SevenNet-l3i5 (machine-learned potential) run on Ga3Al2N2As3 (R3m) finished: lowest optical phonon at the zone centre (negative if imaginary) = 37.98 cm⁻¹
GGA-PBEsol run on MgYZn2Ga (I-4m2) finished: lowest optical phonon at the zone centre (negative if imaginary) = 98.88 cm⁻¹
r²SCAN run on Zn4S3Te (P3m1) finished: lowest optical phonon at the zone centre (negative if imaginary) = 42.13 cm⁻¹, mean lattice thermal conductivity at 300 K = 10.30 W/(m K), lattice thermal conductivity across the c axis at 300 K = 11.49 W/(m K), lattice thermal conductivity along the c axis at 300 K = 7.930 W/(m K), mean lattice thermal conductivity at 300 K with a single isotope of each element = 10.72 W/(m K)
r²SCAN run on Ge5SiN8 (#216) finished: lowest optical phonon at the zone centre (negative if imaginary) = 151.1 cm⁻¹, mean lattice thermal conductivity at 300 K = 46.99 W/(m K), mean lattice thermal conductivity at 300 K with a single isotope of each element = 49.66 W/(m K)
SevenNet-0 (machine-learned potential) run on SrYNO (#123) finished: lowest optical phonon at the zone centre (negative if imaginary) = -148.7 cm⁻¹
PET-OMat-S (machine-learned potential) run on Hg4Mg3Se2Te5 (#160) finished: lowest optical phonon at the zone centre (negative if imaginary) = 12.08 cm⁻¹
GGA-PBEsol run on InGaAl2P4 (#115) finished: lowest optical phonon at the zone centre (negative if imaginary) = 68.92 cm⁻¹, mean lattice thermal conductivity at 300 K = 29.38 W/(m K), lattice thermal conductivity across the c axis at 300 K = 33.61 W/(m K), lattice thermal conductivity along the c axis at 300 K = 20.94 W/(m K), mean lattice thermal conductivity at 300 K with a single isotope of each element = 29.68 W/(m K)
SevenNet-l3i5 (machine-learned potential) run on LaPdAg2 (#160), on the lattice of LaPdCu2 finished: lowest optical phonon at the zone centre (negative if imaginary) = 93.24 cm⁻¹
GGA-PBEsol run on MgY2Al7 (P-4m2) finished: lowest optical phonon at the zone centre (negative if imaginary) = 53.71 cm⁻¹, resistivity from phonons at 300 K (in the basal plane) = 40.05 μΩ cm, resistivity from phonons at 300 K (along c) = 36.42 μΩ cm, electron-phonon coupling constant λ = 0.548, electrons' mean free path at 300 K = 4.816 nm
r2SCAN+D3(BJ)-ATM run on rhombohedral LaAlO3, -4.5% biaxial strain in the (0001) plane, other dimensions held finished: lowest optical phonon at the zone centre (negative if imaginary) = 189.4 cm⁻¹, mean electronic relative permittivity = 4.468, long-wavelength refractive index (mean over directions) = 2.114, birefringence (extraordinary less ordinary index) = -0.002 [experiment: unstrained LaAlO3 (R-3c): refractive index 2 (at 1240 nm, spectroscopic ellipsometry); unstrained LaAlO3 (perovskite, R-3c): electronic permittivity 4.51 (single crystal, FTIR reflectivity with factorized TO-LO fit)]
EAM (force field) run on CoPt2Cu (#123) finished: lowest optical phonon at the zone centre (negative if imaginary) = 79.35 cm⁻¹
SevenNet-0 (machine-learned potential) run on NaYIn2I6 (#146) finished: lowest optical phonon at the zone centre (negative if imaginary) = 26.29 cm⁻¹